According to SevenNet-l3i5 (machine-learned potential), MnPbSb2O8 (space group Cmmm) has a bulk modulus K of 137 GPa.

At the HSE06 level, Pt2ZnGe2 (space group P-3m1) (pressure: 8 GPa) shows a theoretical band gap of 0.0 eV.

At the r²SCAN+rVV10 level, TaSi2C3 (space group P3m1) shows an atomic volume of 11 Å³ per atom.

According to r2SCAN, GaAl2N3 (space group Imm2) has a photon energy at which the absorption coefficient reaches 10 μm⁻¹ of 4.943 eV, a reflectance at 589 nm of 13.84 %, a real part of the complex refractive index at 589 nm of 2.185, an Im(ñ) at 589 nm of 0.000, a real part of the complex refractive index at 193 nm of 2.920 and an Im(ñ) at 193 nm of 0.669. Experimentally, GaAl2N3 (alloy, P63mc) has a refractive index of 2.174 (film, in the basal plane, prism coupling at 632.8 nm).

According to r2SCAN, Nb3W4Mo (space group P4/mmm) (-3% uniaxial strain along [110]) has an atomic volume of 16 Å³ per atom.

According to RPA@r²SCAN, Rb2NiH4 (space group I4/mmm) has a formation energy from the elements of -0.2 eV atom⁻¹.

At the PBEsol level, CdZn3Te4 (space group I-42m) shows a Hill shear modulus of 20.93 GPa, a Hill Young's modulus EH of 54.83 GPa, a C11 of 65.87 GPa, a C12 of 39.20 GPa and a C13 of 39.06 GPa.

According to PBEsol+DMFT, RhGa (space group P2_13) (ε_biax = -2% in the (001) plane) has a largest screened d-shell local moment in the paramagnetic phase of 0.024 Bohr magnetons, a max. instantaneous d moment of 1.174 Bohr magnetons and a quasiparticle mass enhancement 1/Z of 1.100.

At the r2SCAN level, Y6AsP4Bi (space group C2/m) (-0.8% [001] uniaxial strain) shows a longest center-to-vertex distance in the Y coordination polyhedron of 3.040 angstrom and an average transverse strain of 0.197 %.

According to PBEsol, FeCo2Rh (space group I-4m2) has an atomic volume of 11 Å³ per atom.

At the r²SCAN+rVV10 level, hexagonal SrNiO3 (space group P6_3/mmc) (+3% [1-100] uniaxial strain) (remark: doubtful) shows an electron band mass of 1.43 m₀.

At the WC level, YRu2AsP (space group I4mm) (remark: doubtful: it includes the strain energy of another functional's geometry) shows a formation energy from the elements of -0.9 eV atom⁻¹.

According to OFR2, VPt2S6 (space group P-3m1) has a density of states N(E) averaged over approximately EF ± 0.2 eV of 0.300 states/eV per atom, a spin polarisation in the vicinity of the Fermi level of 70.54 % and a maximum spin magnetic moment on a single atom of 1.309 Bohr magnetons.

At the PBEsol level, PbHg2Te3 (space group P-3m1) (pressure: 2 GPa) shows an atomic volume of 28 Å³ per atom.

According to r²SCAN+D3(BJ), VClBr3 (space group Pmn2_1) (pressure: 1 GPa) (remark: doubtful: the run may have ended in a false, metastable or unconverged electronic or spin state) has a theoretical band gap of 0.0 eV.

At the r2SCAN level, CaGd3Cd12 (space group P-6m2) shows a density of states N(E) averaged over approximately EF ± 0.4 eV of 0.501 states/eV per atom, a spin polarisation in the vicinity of the Fermi level of -7.97 % and a maximum spin magnetic moment on a single atom of 7.315 Bohr magnetons.